compound  space group  system  experiment  functional  remark  result
HfMoZn4  F-43m  -  -  PBEsol  -  orientationally averaged unscreened plasma frequency 2.441 eV; ⟨ρλ⟩ (orientational average) 25.87 10⁻¹⁶ Ω m²; Poisson's ratio from the Hill-averaged bulk and shear moduli 0.254; longitudinal acoustic velocity (polycrystalline average) 5.210 km/s; polycrystalline transverse sound velocity 2.994 km/s; Debye temperature ΘD from the average sound velocity 406.2 K
MoP2 (molybdenum diphosphide)  Cmc21  -2% biaxial strain in the (100) plane  -  HSE06  -  atomic volume 14.0 Å³ per atom
ilmenite zinc metastannate  -  +2.4% uniaxial strain along [0001]  -  HISS  -  lowest zone-center optical phonon frequency (negative if imaginary) 111.7 cm-1
Ta6AgAu3  Amm2  -  -  r2SCAN+SOC  -  formation energy from the elements -0.11 eV/atom
MnCu  P4/mmm  -  -  HSE06  -  atomic volume 14.2 Å³ per atom
V3Mo5  Im-3m  -  -  PBEsol  -  atomic volume 14.4 Å³ per atom
In2SiS  R-3m  -  -  HSE03  -  calculated band gap 0.00 eV
cubic cadmium sulphide  F-43m  -  band gap 2.42 eV (sphalerite, 298 K)  GW (G0W0@r2SCAN)  -  calculated band gap 2.23 eV
Al2TeSe  R3m  -  -  r2SCAN+rVV10  doubtful  CBM effective mass 0.43 m0
SnTeS4  C2/m  -  -  r2SCAN+D3(BJ)  -  formation energy from the elements -0.28 eV/atom
IrGeSe4  P-1  -  -  HSE06+D3(BJ)  -  atomic volume 20.3 Å³ per atom
WRh  Pmma  +2.4% biaxial strain in the (010) plane, other dimensions held  unstrained WRh (phase not stated): band gap 0 eV (a metal, no gap)  HSE06  -  calculated band gap 0.00 eV
Ta3FeRh2  P4/mmm  -  -  HSE06  -  atomic volume 15.0 Å³ per atom
NaSrInF6  P312  at 2.5 GPa  -  r²SCAN  -  calculated Eg (direct) 6.604 eV
CdI2-type silicon disulfide  -  at 1.5 GPa  -  r2SCAN+D3(BJ)  -  volumetric change -3.864 %
YAlTe2  Pm  -  -  r²SCAN  without LO-TO splitting  highest Γ-point phonon frequency 298 cm-1
Li2CdI4  Cmmm  -  -  r2SCAN+D3(BJ)  -  lowest zone-center optical phonon frequency (negative if imaginary) 48.98 cm-1; ⟨ε∞⟩ 4.307; mean long-wavelength refractive index 2.075
WNb5  C2/m  on the lattice of WMo5  -  r²SCAN  -  average nearest-neighbor distance 2.718 angstrom; mean distance d_avg of the 8 nearest atoms from the Nb site 2.733 angstrom
K4SiCN4  C2/m  -  -  PET-OMat-S (machine-learned potential)  -  atomic volume 21.0 Å³ per atom
Ti2W  I4/mmm  -1.5% biaxial strain in the (001) plane  -  vdW-DF2  -  average DOS within approximately ±0.2 eV of the Fermi level 1.826 states/eV per atom; mean magnitude of the group velocity on the Fermi surface 2.596 10⁵ m/s; energy difference ΔE with respect to the unstrained lattice 4.377 meV/atom; avg. in-plane stress (+ = tension) -2.782 GPa
Ti2MoAu  P4/mmm  -  -  r²SCAN  -  intrinsic resistivity at 300 K 29.8 μΩ-cm
Mg5Se2Te3  I-4m2  -  -  PET-OMAD-S (machine-learned potential)  -  K0 39 GPa
NaAlS2  R-3m  -  -  PBEsol on HSE06 bands+SOC  -  electron mobility averaged over all directions at 300 K 93.96 cm² V⁻¹ s⁻¹; ab-plane electron mobility μe at T = 300 K 114.0 cm² V⁻¹ s⁻¹; electron mobility along the c axis at 300 K 53.98 cm² V⁻¹ s⁻¹
HfTa2W3C6  P4/mmm  -  -  PET-MAD-S 1.6 (machine-learned potential)  -  K0 309 GPa
Mg2Zn3STe4  R3m  +1.5% biaxial strain in the (11-20) plane  -  CAM-B3LYP  -  calculated Eg (direct) 4.405 eV
InAl3Se4  P63mc  on the lattice of InAl3Te4  -  HSE06+D3(BJ)  without LO-TO splitting  highest Γ-point phonon frequency 430 cm-1
LiSnP  P63mc  on the lattice of LiZnP  -  HSE06  -  calculated band gap 0.00 eV
Hf2ZrGa3Al6  Fmmm  at 6 GPa  -  HISS+SOC  -  average DOS within approximately ±0.4 eV of the Fermi level 0.223 states/eV per atom
ZnCd2Al3Bi3Te3  Cm  -  -  PBEsol  -  atomic volume 31.9 Å³ per atom
Ti2HfMo2  R-3m  -  -  r2SCAN+SOC  -  calculated band gap 0.00 eV
Co10SiGe  C2/m  -  -  MACE-MPA-0 (machine-learned potential)  -  atomic volume 11.0 Å³ per atom
metacinnabar (mercuric sulfide)  -  +3% biaxial strain in the (001) plane  unstrained HgS (F-43m): volume 25.05 Å³/atom (diffraction)  PET-OMAD-S+D3(BJ) (machine-learned potential)  -  atomic volume 24.7 Å³ per atom